According to r²SCAN, Ta5WC4 (P63/mmc) has a ρ of 15.08 g/cc, an energy above the convex hull of competing phases of 140 meV atom⁻¹, a cohesive energy E_c of 8.33 eV per atom and a density of states at the Fermi level of 0.45 per eV per atom.
At the r²SCAN level, Ca3Ho4O9 (C2/m) shows a ρ of 6.89 g/cc and an energy above the convex hull of competing phases of 59 meV atom⁻¹.
According to GW (G0W0@r2SCAN), Ta3SI7 (Cm) (start: r²SCAN) has a theoretical E_g of 1.24 eV.
According to r2SCAN+rVV10, Bi4Ni5S4 (Fmm2) has a ΔH_f of -0.31 eV per atom.
As measured, FePO4 (P3121) has a volume of 13.73 Å³/atom (diffraction). According to r2SCAN+U, ferric phosphate (FePO4) (Pc) has a volume per atom of 16.1 Å^3/atom.
When PbBiO2Cl (Cmcm) is measured, the optical gap is 2.45 eV (at an unstated temperature, by diffuse reflectance, on a powder). According to HSE, perite (PbBiO2Cl) has a theoretical E_g of 3.16 eV.
At the r²SCAN level, PbMg6O8 (Cmmm) shows a ΔH_f of -2.47 eV per atom.
According to GW (G0W0@r2SCAN), NaBeN (Cmce) (start: r²SCAN) has a theoretical E_g of 3.13 eV.
According to r²SCAN, La2BrCl2 (C2/m) has a ρ of 4.18 g/cc, an energy above the convex hull of competing phases of 26 meV atom⁻¹ and a cohesive energy E_c of 4.44 eV per atom.
At the r²SCAN level, Y2FeAl4Ge2 (I4/mmm) shows a ρ of 4.84 g/cc, an energy above the convex hull of competing phases of -21 meV atom⁻¹, a cohesive energy E_c of 4.48 eV per atom and a density of states at the Fermi level of 0.36 per eV per atom.
At the HSEsol level, AgBeP (P4/nmm) shows a magnetic moment per atom of 0.00 Bohr magnetons per atom.
According to HSE, Li2CeCl6 (P-31m) has a theoretical E_g of 3.21 eV.
At the r2SCAN+rVV10 level, CsNa4Br5 (I4mm) shows a ΔH_f of -1.76 eV per atom.
At the r²SCAN level, LiEu2Si3 (C2/m) shows a maximum local magnetic moment of 6.78 μB, a spontaneous magnetization of 0.00 T, an absolute spin polarisation at the Fermi level of 0.0 % and an energy of the lowest non-ferromagnetic order relative to the ferromagnetic state of -5 meV per magnetic atom.
At the r²SCAN level, GdIr2Ga2 (P4/nmm) shows a volume per atom of 18.1 Å^3/atom.
At the HSE level, Cs2MgSnPo4 (I-42m) shows a theoretical E_g of 1.38 eV.
At the HSE level, Li2ZnO2 (P222) shows a theoretical E_g of 4.30 eV.
At the HSE06, on r2SCAN+rVV10's cells level, Rb2LiRhBr6 (Fm-3m) shows a rate of change of the HSE06 band gap with pressure of -18.2 meV per GPa.
At the r2SCAN+rVV10 level, BaMgSnS4 (Ama2) shows a volume per atom of 27.4 Å^3/atom.
According to HSE, indium(I) chloride (InCl) (P4/nmm) has a theoretical smallest direct gap of 2.15 eV.
According to r²SCAN, lithium nitride (Li3N) (R3m) has a magnetic moment per atom of 0.00 Bohr magnetons per atom.
At the r²SCAN level, CePtSi (P63/mmc) shows a volume per atom of 21.2 Å^3/atom.
According to the learned potential PET-MAD, at its own relaxed structure and not DFT's, NaRh2H7 (R-3) has a V (MLIP-relaxed) of 8.64 Å^3/atom, a formation energy ΔE_f predicted by a machine-learned interatomic potential (MLIP) for its own relaxed structure of 0.010 eV per atom and a ML-predicted energy above hull at the ML-relaxed geometry of 169 meV atom⁻¹.
At the r2SCAN+U+rVV10 level, CuNi(OH)6 (P1) shows a theoretical smallest direct gap of 0.57 eV.
At the r2SCAN+U level, CsFeO2 (Pnma) shows a theoretical E_g of 3.65 eV.
According to GGA-PBE, Cs4PtI2 (Fd-3m) has a ρ of 3.56 g/cc and a cohesive energy E_c of 2.42 eV per atom.
According to r2SCAN+rVV10, MgH6C2O6S2 (P-3) (orbitals: C H Mg O S) has a theoretical difference between the minimum direct gap and the fundamental band gap of the freestanding monolayer of 0.28 eV, a single-layer E_vac − E_VBM (E_vac − E_F for a metal) of 5.78 eV, a work function difference ΔΦ between the two faces of a free-standing layer of 0.00 eV, a theoretical E_g(monolayer) − E_g(bulk) of 0.01 eV and a net magnetic moment per unit area of a freestanding monolayer of 0 μB per nm².
According to r²SCAN, CsAlSi (P4/nmm) has a ρ of 3.57 g/cc, a cohesive energy E_c of 3.10 eV per atom and a density of states at the Fermi level of 0.168 per eV per atom.
As measured, FeAlO3 (Pna21) has a volume of 9.85 Å³/atom (298 K, diffraction). At the r2SCAN+U level, FeAlO3 (R-3) shows a volume per atom of 9.4 Å^3/atom.
As measured, Ta2Co (I4/mcm) has a volume of 15.49 Å³/atom (diffraction). According to GGA-PBE, Ta2Co (I4/mcm) has a volume per atom of 15.6 Å^3/atom.
According to r²SCAN, LaMn3N (Pm-3m) has a ρ of 6.91 g/cc, an energy above the convex hull of competing phases of 602 meV atom⁻¹, a cohesive energy E_c of 3.69 eV per atom and a density of states at the Fermi level of 0.21 per eV per atom.
At the r²SCAN level, V2B (Cmcm) shows a magnetic moment per atom of 0.00 Bohr magnetons per atom.